{"formula": "Au1 Cl3 In2", "sg": "#164", "xc": "hybrid DFT (HSE06)", "calculated band gap [eV]": 1.8}
{"formula": "ordered ZnSe0.5Te0.5", "sg": "#156", "case": "uniaxial [0001] strain of +1%", "xc": "DFT (LDA)", "strain energy Es [meV/atom]": 0.798, "uniaxial stress (+ tensile, − compressive) [GPa]": 1.032}
{"formula": "Li2 O6 P1 Ta1", "sg": "#148", "xc": "HSE06@PBE", "calculated band gap [eV]": 5.4}
{"formula": "Cd2AsI", "sg": "R3m", "xc": "DFT (LDA)", "average volume per atom [Å3/atom]": 31}
{"formula": "As2 Ga3 P1", "sg": "#156", "case": "uniaxial [1-100] strain of -1%", "xc": "HSE06@PBE", "calculated band gap [eV]": 1.5}
{"formula": "δ-AuSn", "sg": "P63/mmc", "case": "+1.5% shear strain between [0001] and [11-20]", "xc": "DFT (r2SCAN)", "electronic DOS in a window of about ±0.2 eV centered on the Fermi energy [states/eV per atom]": 0.309, "mean Fermi speed [10⁵ m/s]": 11.83, "strain energy Es [meV/atom]": 0.378, "shearing stress (τ) [GPa]": 0.365}
{"formula": "Al1 Nb1", "sg": "#123", "xc": "DFT (r2SCAN)", "electronic DOS in a window of about ±0.2 eV centered on the Fermi energy [states/eV per atom]": 0.504, "mean Fermi speed [10⁵ m/s]": 5.738}
{"formula": "2H-PbI2", "sg": "P-3m1", "case": "-2.25% biaxial strain in the (0001) plane, other dimensions held", "xc": "PBE+D3(BJ)", "calculated direct band gap [eV]": 2.139, "experiment": "unstrained PbI2 (P-3m1): band gap = 2.55 eV (a direct gap, at about 4 K, from the exciton series)"}
{"formula": "S2 Se2 Sn1 Zr1", "sg": "#156", "case": "uniaxial [1-100] strain of +2%", "xc": "PBE+D3(BJ)", "a-axis length [Å]": 3.771, "c lattice constant [Å]": 11.74, "ρ_calc [g/cm3]": 5.022, "avg. NN distance rNN [Å]": 2.619, "distance from tin to the closest atom in its first coordination shell [Å]": 2.600, "maximum first-shell bond length around tin [Å]": 2.714}
{"formula": "ordered InSb0.25As0.75", "sg": "#215", "xc": "BLYP", "remark": "doubtful", "lowest optical phonon frequency at Γ (imaginary shown as negative) [cm^-1]": 49.71}
{"formula": "Mo1 N2 V1", "sg": "#164", "xc": "DFT (PBE)", "ρ_calc [g/cm3]": 7.725, "avg. NN distance rNN [Å]": 2.101, "a-axis length [Å]": 2.812, "c lattice constant [Å]": 5.490, "⟨d⟩ from the V site to its 6 NNs [Å]": 2.075}
{"formula": "B3 In1 P2 Sb2", "sg": "#160", "xc": "DFT (r2SCAN)", "ρ_calc [g/cm3]": 5.159, "avg. NN distance rNN [Å]": 2.129, "a-axis length [Å]": 3.695, "c lattice constant [Å]": 36.98, "⟨d⟩ from the B site to its 4 NNs [Å]": 2.204}
{"formula": "rock-salt magnesium selenide", "sg": "#225", "case": "(111) in-plane biaxial strain of +2.4%, no out-of-plane cell relaxation", "xc": "DFT (PBEsol)", "static εr": 21}
{"formula": "Cu1 O2 Zn1", "sg": "#99", "xc": "rVV10", "electronic DOS in a window of about ±0.2 eV centered on the Fermi energy [states/eV per atom]": 0.239, "mean Fermi speed [10⁵ m/s]": 5.122}
{"formula": "Hg3 S1 Se1 Te1", "sg": "#156", "xc": "DFT (r2SCAN)", "compression modulus [GPa]": 47}
{"formula": "SnZnGe2N4", "sg": "Cm", "xc": "PBE0@PBE", "calculated direct band gap [eV]": 2.143}
{"formula": "Au1 In1", "sg": "#156", "xc": "DFT (PBE)", "electronic DOS in a window of about ±0.4 eV centered on the Fermi energy [states/eV per atom]": 0.343}
{"formula": "Mg1 O2 Sn1", "sg": "#74", "case": "ε_biax = +3% in the (001) plane", "xc": "DFT (r2SCAN)", "calculated direct band gap [eV]": 2.059}
{"formula": "ordered W0.5Mo0.5O3", "sg": "#99", "xc": "PET-MAD-S 1.6 (machine-learned potential)", "remark": "without LO-TO splitting", "highest optical phonon frequency at Γ [cm^-1]": 991}
{"formula": "O4 Sb1 Sc1", "sg": "#65", "case": "applied [001]–[010] shear of +5.4%", "xc": "DFT (PBE)", "avg. NN distance rNN [Å]": 2.013, "distance from oxygen to the closest atom in its first coordination shell [Å]": 1.976, "maximum first-shell bond length around oxygen [Å]": 2.182}
{"formula": "Nb3Co3SnGeSi2", "sg": "Pm", "xc": "rev-vdW-DF2", "ΔEf [eV per atom]": -0.3}
{"formula": "B1 I1 N2 Sr2", "sg": "#166", "xc": "DFT (PBEsol)", "average volume per atom [Å3/atom]": 23, "experiment": "B1 I1 N2 Sr2 (P21/m): volume = 23.97 Å³/atom (diffraction)"}
{"formula": "NaBiS2 (sodium bismuth disulfide)", "sg": "#141", "case": "uniaxial [100] strain of -1.2%", "xc": "DFT (LDA)", "strain energy Es [meV/atom]": 1.702, "uniaxial stress (+ tensile, − compressive) [GPa]": -1.979}
{"formula": "As2 P1 Tl1 Zn3", "sg": "#187", "case": "ε_biax = +1% in the (0001) plane", "xc": "DFT (PBEsol)", "electronic DOS in a window of about ±0.2 eV centered on the Fermi energy [states/eV per atom]": 0.512, "strain energy Es [meV/atom]": 1.421}